Computed values

plumbic oxide [P$\bar{1}$] / PBEsol / volume: 15.5 Å³/atom; vs measured: PbO2 (P42/mnm): volume 13.88 Å³/atom (diffraction)
Ni$_{6}$PtGe [Fm$\bar{3}$m], double counting: fixed, kelvin: 600 / r2SCAN+DMFT at 600 K with a fixed double counting / minimum of the magnetic-ion character at the VBM and at the CBM (DMFT, 0 if gapless or if the gap is set by a wide band): 0.00 %
RbKBa$_{3}$Hf$_{2}$O$_{5}$ClF$_{5}$ [P4/nmm] / r2SCAN+rVV10 / enthalpy of formation: -3.64 eV per atom
KTh$_{2}$O$_{2}$ [I4/mmm], (001) surface plane / r2SCAN+rVV10 / work function: 2.33 eV
InHf$_{2}$GeTe$_{2}$ [P$\bar{4}$m2] / r2SCAN+rVV10 / volume: 22.2 Å³/atom
Bi$_{2}$SbTe$_{3}$ [P$\bar{3}$m1] / r2SCAN+rVV10 / elastic shear modulus: 20 GPa / Young modulus: 50 GPa
Cd$_{16}$Ge$_{15}$As$_{32}$Te [P$\bar{4}$] / HSEsol / enthalpy of formation: -0.10 eV per atom
Cu$_{17}$AlP$_{9}$ [I$\bar{4}$m2] / r²SCAN / volume: 13.6 Å³/atom